Simulation summary

bond-order (force field) gives zinc-blende GaAs (F4̄3m) ((001) plane strained biaxially by +3%, remaining dimensions unchanged) (remark: without LO-TO splitting) an ω_max(Γ) of 286 cm-1. As measured, unstrained GaAs (F-43m) has a highest zone-centre phonon of 269.1 cm⁻¹ (polycrystal, 295 K, micro-Raman). revPBE+D3(BJ) predicts that a sheet of In2SeS (remark: doubtful) has an electron affinity of 4.39 eV. r2SCAN predicts that CsTlVO3 (Cmcm) has a magnetic moment per atom of 0.17 μB/atom. MACE-MPA-0 (machine-learned potential) gives ordered InP₀.₂As₀.₈ (I4̄m2) a softest optical mode frequency at q = 0 (negative if unstable) of 44.84 cm-1. PBE predicts that Sn₂SbVO₆ (Amm2) (remark: doubtful: it includes the strain energy of another functional's geometry) has a formation energy per atom of -1.49 eV/atom. r2SCAN predicts that ordered Zr₀.₅Ti₀.₅O₂ (C2/m) (+0.75% biaxial strain parallel to (010)) (remark: without LO-TO splitting) has an ω_max(Γ) of 839 cm-1. As measured, unstrained Zr0.5Ti0.5O2 (zirconium titanate, Zr/Ti disordered, Pbcn) has a highest zone-centre phonon of 790 cm⁻¹ (powder, Raman spectroscopy). r2SCAN predicts that CsMnPO₄ (Pnma) has a largest atomic spin magnetic moment of 4.500 Bohr magnetons. PBEsol gives Na6S5O (P31m) (+1.2% biaxial strain in the (0001) plane) an a-axis lattice constant of 7.520 Å, a c of 5.192 Å, a mass density of 2.052 g/cc, a mean NN distance of 2.275 Å, a shortest Na–neighbor distance in the first coordination shell of 2.325 Å and a distance from Na to its farthest first-shell neighbor of 3.232 Å. MACE-MPA-0 (machine-learned potential) gives CoMnCSe (Pmn2₁) a formation energy per atom of 0.10 eV/atom. rev-vdW-DF2 gives Ge₂Au₂Te₅ (P3̄m1) (under uniaxial strain of -2.4% in the [11̄00] direction) a mean transverse normal strain of 0.867 %. PBEsol predicts that Sc2Ti2O7 (C2/m) has a calculated electronic band gap of 3.65 eV. PBEsol predicts that NaLiTaNbO₆ (R3) ((0001) plane strained biaxially by +1.5%, remaining dimensions unchanged) has a CBM effective mass of 0.99 m_e. HSEsol predicts that HfZrSe4 (I-4m2) (+3% uniaxial strain along [001]) (remark: doubtful: the step to a band edge, which was taken from another method's bands, may not hold here) has a calculated electronic band gap of 0.48 eV. PBEsol gives Pd (Fm3̄m) an average volume per atom of 14.5 Å3/atom. Experimentally, it has a volume of 14.75 Å³/atom (diffraction). PET-OMAD-S (machine-learned potential) gives intermetallic TiTaAl₄ (Amm2) (+1% biaxial strain parallel to (010)) a strain energy of 2.122 meV per atom and an average in-plane stress (tensile positive) of 1.988 GPa. PBEsol predicts that Sn5Ge3Si2 (Cm) has a formation energy per atom of 0.08 eV/atom. PBEsol gives LiAsF₄ (Cmmm) (at 8 GPa) an average volume per atom of 10.9 Å3/atom. PBE gives TaSi2CGe2 (P3m1) (-3% biaxial strain in the (0001) plane) a strain along the (0001) plane normal of 1.736 %. PBE gives Hf₅CrRu₁₀B₄ (hafnium chromium ruthenium boride) (P4/m) a formation energy per atom of -0.61 eV/atom. PBE gives Si₂As₂O (I4/mmm) a density of states N(E) averaged over approximately EF ± 0.2 eV of 0.237 states/eV per atom. LAK gives CdZnSn₄O₁₀ (cadmium zinc tin oxide) (Amm2) (remark: doubtful: it includes the strain energy of another functional's geometry) a formation energy per atom of -1.85 eV/atom. PBEsol gives intermetallic Mn₂FeNi₉ (Cmmm) (-1% biaxial strain parallel to (001)) a density of states N(E) averaged over approximately EF ± 0.4 eV of 0.863 states/eV per atom, a degree of spin polarisation around EF of -8.54 %, a largest atomic spin magnetic moment of 3.067 Bohr magnetons, a strain energy of 2.246 meV per atom and an average in-plane stress (tensile positive) of -3.029 GPa. PBEsol gives Fe3Ni2 (P4/mmm) (-2% biaxial strain in the (001) plane) an a-axis lattice constant of 2.393 Å, a c of 18.43 Å, a mass density of 8.962 g/cc, a mean NN distance of 2.393 Å, a shortest Fe–neighbor distance in the first coordination shell of 2.393 Å and a distance from Fe to its farthest first-shell neighbor of 2.582 Å. r2SCAN predicts that TaGeSi (Cm) has a density of states N(E) averaged over approximately EF ± 0.2 eV of 0.243 states/eV per atom.